First-principles data

PtCoO$_{2}$ in No. 166, biaxially strained by +3% in the (0001) plane; DFT (r2SCAN) (remark: doubtful); N(E) within ~0.2 eV of E$_{F}$ 0.096 states/eV per atom; c-axis Drude plasma frequency 0.124 eV; c-axis resistivity scaling figure of merit (ρ$_{0λ}$) 33850 10⁻¹⁶ Ω m²
ordered Hf$_{0.5}$Ti$_{0.25}$Zr$_{0.25}$N in No. 119; DFT (PBEsol); N(E) within ~0.2 eV of E$_{F}$ 0.349 states/eV per atom; Hill shear modulus 170.4 GPa; Hill-averaged Young's modulus 424.6 GPa; second-order elastic constant C$_{11}$ 609.4 GPa; second-order elastic constant C$_{12}$ 114.8 GPa; second-order elastic constant C$_{13}$ 114.1 GPa
HfZrTi2N2 in Amm2; DFT (PBE); N(E) within ~0.2 eV of E$_{F}$ 0.492 states/eV per atom
ordered Ta$_{0.5}$Nb$_{0.5}$N in No. 187; DFT (LDA) (remark: doubtful); N(E) within ~0.2 eV of E$_{F}$ 0.083 states/eV per atom
Sr$_{2}$N in No. 166, with the lattice vectors of Ca$_{2}$N; DFT (PBE); N(E) within ~0.2 eV of E$_{F}$ 0.363 states/eV per atom; ⟨v$_{F}$⟩ 4.105 10⁵ m/s
LaAlGe in I41md; PBE+D3(BJ) (remark: doubtful); N(E) within ~0.2 eV of E$_{F}$ 0.189 states/eV per atom
YAlGe in No. 109, with the lattice vectors of LaAlGe; DFT (PBE) (remark: doubtful); N(E) within ~0.2 eV of E$_{F}$ 0.222 states/eV per atom
LiAg in No. 187; DFT (PBE); N(E) within ~0.2 eV of E$_{F}$ 0.320 states/eV per atom; ⟨v$_{F}$⟩ 9.932 10⁵ m/s; isotropically averaged Drude plasma energy 7.380 eV; unscreened plasma energy in the basal plane 7.663 eV; c-axis Drude plasma frequency 6.779 eV; product of resistivity and electron mean free path, averaged over directions 9.665 10⁻¹⁶ Ω m²
NiCuAl in No. 107; DFT (r2SCAN); N(E) within ~0.2 eV of E$_{F}$ 0.432 states/eV per atom; ⟨v$_{F}$⟩ 6.784 10⁵ m/s; isotropically averaged Drude plasma energy 6.969 eV; unscreened plasma energy in the basal plane 6.945 eV; c-axis Drude plasma frequency 7.017 eV; product of resistivity and electron mean free path, averaged over directions 7.397 10⁻¹⁶ Ω m²
Na$_{2}$AuSn in No. 216; DFT (PBEsol); N(E) within ~0.2 eV of E$_{F}$ 0.348 states/eV per atom; ⟨v$_{F}$⟩ 7.556 10⁵ m/s; Hill shear modulus 16.97 GPa; Hill-averaged Young's modulus 45.04 GPa; second-order elastic constant C$_{11}$ 57.80 GPa; second-order elastic constant C$_{12}$ 36.27 GPa
Laves phase RbBi$_{2}$; optB88-vdW (remark: doubtful); N(E) within ~0.2 eV of E$_{F}$ 0.329 states/eV per atom
B2 MgY; DFT (PBE); N(E) within ~0.2 eV of E$_{F}$ 1.258 states/eV per atom; ⟨v$_{F}$⟩ 3.050 10⁵ m/s; isotropically averaged Drude plasma energy 3.828 eV; product of resistivity and electron mean free path, averaged over directions 11.08 10⁻¹⁶ Ω m²
antiperovskite MgCNi$_{3}$, biaxially strained by -1.2% in the (001) plane; DFT (PBEsol); N(E) within ~0.2 eV of E$_{F}$ 0.855 states/eV per atom; isotropically averaged Drude plasma energy 3.408 eV; unscreened plasma energy in the basal plane 3.420 eV; c-axis Drude plasma frequency 3.383 eV; product of resistivity and electron mean free path, averaged over directions 10.90 10⁻¹⁶ Ω m²; product of resistivity and electron mean free path in the ab plane 10.96 10⁻¹⁶ Ω m²; vs lab value: unstrained MgCNi3 (Pm-3m): plasma energy = 2.11 eV (polycrystal, 300 K, Drude-Lorentz fit to infrared conductivity)
C15 CaAl2 in Fd-3m; vdW-DF-C09; N(E) within ~0.2 eV of E$_{F}$ 0.475 states/eV per atom
Ag; DFT (PBE); N(E) within ~0.2 eV of E$_{F}$ 0.271 states/eV per atom; ⟨v$_{F}$⟩ 14.12 10⁵ m/s; Hill shear modulus 28.47 GPa; Hill-averaged Young's modulus 77.47 GPa; second-order elastic constant C$_{11}$ 112.6 GPa; second-order elastic constant C$_{12}$ 82.46 GPa; vs lab value: shear modulus = 30.3 GPa (293 K, isotropic aggregate), Young's modulus = 75.8 GPa (298 K), C11 = 124 GPa (single crystal, 300 K), C12 = 89.7 GPa (single crystal, 293 K, isothermal)
full-Heusler ScNi$_{2}$In; DFT (LDA); N(E) within ~0.2 eV of E$_{F}$ 0.585 states/eV per atom; ⟨v$_{F}$⟩ 5.020 10⁵ m/s
CdPbSnSe3 in P3m1, on the lattice of MgPbSnSe3; DFT (PBEsol); N(E) within ~0.2 eV of E$_{F}$ 0.021 states/eV per atom
Ta2MoN3 in P-6; DFT (r2SCAN); N(E) within ~0.2 eV of E$_{F}$ 0.411 states/eV per atom; Hill shear modulus 142.3 GPa; Hill-averaged Young's modulus 370.4 GPa; second-order elastic constant C$_{11}$ 474.6 GPa; second-order elastic constant C$_{12}$ 251.5 GPa; second-order elastic constant C$_{13}$ 188.3 GPa
α-NiS in P63/mmc, -1.6% uniaxial strain along [1-100]; DFT (r2SCAN); N(E) within ~0.2 eV of E$_{F}$ 0.633 states/eV per atom; isotropically averaged Drude plasma energy 4.434 eV; product of resistivity and electron mean free path, averaged over directions 11.29 10⁻¹⁶ Ω m²; energy relative to the unstrained structure 0.708 meV/atom; tension-positive uniaxial stress -1.168 GPa
AuCu3-type ScGa$_{3}$, biaxially strained by -0.75% in the (111) plane; DFT (PBE); N(E) within ~0.2 eV of E$_{F}$ 0.438 states/eV per atom; energy relative to the unstrained structure 1.000 meV/atom; average of the two in-plane principal stresses (tension taken as positive) -1.064 GPa
MoRu$_{2}$Al in No. 225; DFT (r2SCAN); N(E) within ~0.2 eV of E$_{F}$ 0.910 states/eV per atom; ⟨v$_{F}$⟩ 2.556 10⁵ m/s; Hill shear modulus 97.80 GPa; Hill-averaged Young's modulus 260.9 GPa; second-order elastic constant C$_{11}$ 356.8 GPa; second-order elastic constant C$_{12}$ 214.7 GPa
AsGaN$_{2}$ in No. 115; DFT (LDA); N(E) within ~0.2 eV of E$_{F}$ 0.226 states/eV per atom
C16 Zr$_{2}$Ni in No. 140, with the lattice vectors of Zr$_{2}$Si; DFT (LDA); N(E) within ~0.2 eV of E$_{F}$ 1.070 states/eV per atom
WV$_{2}$ in No. 227; DFT (PBE); N(E) within ~0.2 eV of E$_{F}$ 0.554 states/eV per atom